Calculated properties

We ran SevenNet-l3i5 (machine-learned potential) on CoMnO₆Sn₂ (R3, No. 146) (remark: not the ground state) and found that its atomic volume is 12.1 A^3/atom.

When NbO (Pm-3m) is calculated with GGA-PBEsol, the atomic volume is 12.3 A^3/atom. Measurements on NbO (Pm-3m) find a volume of 12.44 Å³/atom (diffraction).

We ran PET-OMat-S+D3(BJ) (machine-learned potential) on ordered In₀.₅Al₀.₅P (Cm, No. 8) and found that its atomic volume is 22.8 A^3/atom.

We ran non-SCC DFTB (tight binding) on alpha-cristobalite silica (P4₁2₁2, No. 92) and found that its atomic volume is 13.5 A^3/atom. As measured, it has a volume of 14.27 Å³/atom (296 K, diffraction).

When AlInO₃ (R3, No. 146) is calculated with SevenNet-0 (machine-learned potential), the atomic volume is 11.2 A^3/atom.

When cubic silver oxide (Pn3̄m, No. 224) is calculated with GGA-PBE, the atomic volume is 18.6 A^3/atom. When Ag2O (Pn-3m) is measured, the volume is 17.98 Å³/atom (diffraction).

When Al₅As₆In (Pmm2, No. 25) is calculated with r²SCAN, the atomic volume is 23.7 A^3/atom.

We ran r2SCAN+rVV10 on calcium plumbate (Ca₂PbO₄) (Pbam, No. 55) and found that its atomic volume is 13.7 A^3/atom. In experiments on it, the volume is 13.73 Å³/atom (diffraction).

When TiRe2 (P63/mmc) is calculated with PET-OMat-S (machine-learned potential), the atomic volume is 16.4 A^3/atom.

We ran rigid-ion Morse (force field) on O₈Si₂SnTi (P3m1, No. 156) and found that its atomic volume is 21.2 A^3/atom.

When Mo₂TaW₃ (Amm2, No. 38) is calculated with r²SCAN, the atomic volume is 16.2 A^3/atom.

We ran GGA-PBEsol on CoNiW₂ (Pmmm, No. 47) and found that its atomic volume is 12.8 A^3/atom.

When LaNaO₆TiZr (P2/m, No. 10) is calculated with GGA-PBE, the atomic volume is 12.9 A^3/atom.

When lithium zinc phosphide (LiZnP) (F4̄3m, No. 216) is calculated with BLYP, the atomic volume is 16.7 A^3/atom. Measurements on it find a volume of 16.08 Å³/atom (diffraction).

When Al₂B₄Mn₃V (Cm, No. 8) is calculated with r²SCAN, the atomic volume is 9.2 A^3/atom.

We ran GGA-PBE on As₂Ga₃InSb₂ (Fmm2, No. 42) and found that its atomic volume is 28.3 A^3/atom.

When C₃HfTi₂ (P3̄m1, No. 164) is calculated with GGA-PBE, the atomic volume is 11.0 A^3/atom.

When hexagonal WO3 (P6/mmm) is calculated with GGA-PBEsol, the atomic volume is 15.1 A^3/atom. Experiment gives it a volume of 14.99 Å³/atom (diffraction).

When Ta3Nb3HgSn (R3) is calculated with SevenNet-l3i5 (machine-learned potential), the atomic volume is 18.9 A^3/atom.

When Sn6Ge8SiC5 (Pm) is calculated with LDA, the atomic volume is 19.0 A^3/atom.

We ran MACE-MPA-0 (machine-learned potential) on beta-brass (CuZn) (Pm3̄m, No. 221) and found that its atomic volume is 13.0 A^3/atom. Experimentally, it has a volume of 12.77 Å³/atom (diffraction).

We ran PET-OMAD-S (machine-learned potential) on Na3As-type rubidium antimonide and found that its atomic volume is 47.4 A^3/atom.

When chromium tantalate (CrTaO₄) (Cmmm, No. 65) is calculated with GGA-PBE, the atomic volume is 11.1 A^3/atom.

When ordered AlSb₀.₅As₀.₅ (P4̄m2, No. 115) is calculated with MACE-MPA-0 (machine-learned potential), the atomic volume is 26.4 A^3/atom.

When Hf₂N₆W₃Zr (P3, No. 143) is calculated with GGA-PBE, the atomic volume is 11.7 A^3/atom.

When Sn4Se7S (R3m) is calculated with PET-OMat-S (machine-learned potential), the atomic volume is 27.4 A^3/atom.

We ran MACE-MPA-0+D3(BJ) (machine-learned potential) on ordered In₀.₈Al₀.₂Sb (Cm, No. 8) and found that its atomic volume is 33.4 A^3/atom.

When RhPtPb4 (I422) is calculated with r²SCAN, the atomic volume is 23.0 A^3/atom.

We ran GGA-PBE on ordered AlAs₀.₂₅P₀.₇₅ (P4̄3m, No. 215) and found that its atomic volume is 21.6 A^3/atom.

We ran GFN1-xTB (tight binding) on AsGa₃InP₃ (P1, No. 1) and found that its atomic volume is 23.3 A^3/atom.

When Cl₅Cs₂IPbSn (Pmmm, No. 47) is calculated with PET-OMat-S (machine-learned potential), the atomic volume is 39.5 A^3/atom.

When ordered Ta₀.₅Nb₀.₅N (P6̄, No. 174) is calculated with GGA-PBE, the atomic volume is 11.5 A^3/atom.